| Formula | Symmetry | System | expt. | Functional | Remark | Result |
|---|---|---|---|---|---|---|
| Co3AsTe4 | I-42m | - | - | DFT-r2SCAN | doubtful: the run may have ended in a false, metastable or unconverged electronic or spin state | density of electronic states g(E) within roughly 0.2 eV on either side of the Fermi level 0.910 states/eV per atom; spin polarisation of the electronic states near the Fermi level -65.04 %; largest local spin magnetic moment μ_spin 2.218 Bohr magnetons |
| tetragonal CdLaZnIn2 | I-4m2, no. 119 | - | - | DFT-HSE06 | - | density of electronic states g(E) within roughly 0.2 eV on either side of the Fermi level 0.219 states/eV per atom |
| GaN | P42/mnm | at 8 GPa | GaN (F-43m) at ambient pressure: highest zone-centre phonon = 552 cm⁻¹ | DFT-r2SCAN | without LO-TO splitting | ω_max(Γ) 790 cm-1 |
| monoclinic Nb4CN3 | P2/m, no. 10 | - | - | DFT-HSE06 | - | E_form -1.1 eV per atom |
| rhombohedral RuAlCl6 | R-3m, no. 166 | uniaxially strained by +1% along [0001] | - | rVV10 | not the ground state | largest local spin magnetic moment μ_spin 0.746 Bohr magnetons; energy relative to the unstrained structure 0.595 meV per atom; applied uniaxial stress (σ > 0 for tension) 0.632 GPa |
| monoclinic Pt3GeSi2 | Cm, no. 8 | - | - | PET-OMat-S (machine-learned potential) | - | compression modulus 125 GPa |
| monoclinic Rb2ThAu2Se4 | C2/m, no. 12 | in the unit cell of Rb2ThAu2Te4 | - | DFT-PBEsol | - | lowest zone-centre optic mode frequency (negative when imaginary) 17.01 cm-1 |
| rhombohedral Cs4BeSb2 | R-3m, no. 166 | - | - | BEEF-vdW | - | E_form -0.4 eV per atom |
| trigonal TiAs2O6F2 | P-3, no. 147 | - | - | HSE06+D3 | - | volume per atom 14 Å³ per atom |
| W2Mo3N5 | P-6m2 | - | - | DFT-PBEsol | - | compression modulus 385 GPa |
| monoclinic ScAlO3 | P21/m, no. 11 | +3% biaxial strain parallel to (100) | - | r2SCAN+D3(BJ)-ATM | without LO-TO splitting | ω_max(Γ) 796 cm-1 |
| chalcopyrite LiInTe2 | I-42d, no. 122 | (110) in-plane biaxial strain of +2.4%, no out-of-plane cell relaxation | - | DFT-PBEsol | without LO-TO splitting | ω_max(Γ) 298 cm-1 |
| hexagonal Y3TiB8 | P6/mmm, no. 191 | - | - | PET-OMAD-S (machine-learned potential) | - | E_form -0.7 eV per atom |
| L12 PtAu3 | Pm-3m, no. 221 | - | - | DFT-HSE06 | - | volume per atom 17 Å³ per atom |
| trigonal MgTlO6Br | P312, no. 149 | in the unit cell of MgTlO6I | - | DFT-HSE06 | - | lowest zone-centre optic mode frequency (negative when imaginary) 86.10 cm-1 |
| Hf2S3Te | P3m1 | - | - | DFT (LDA) | - | density of electronic states g(E) within roughly 0.2 eV on either side of the Fermi level 0.248 states/eV per atom |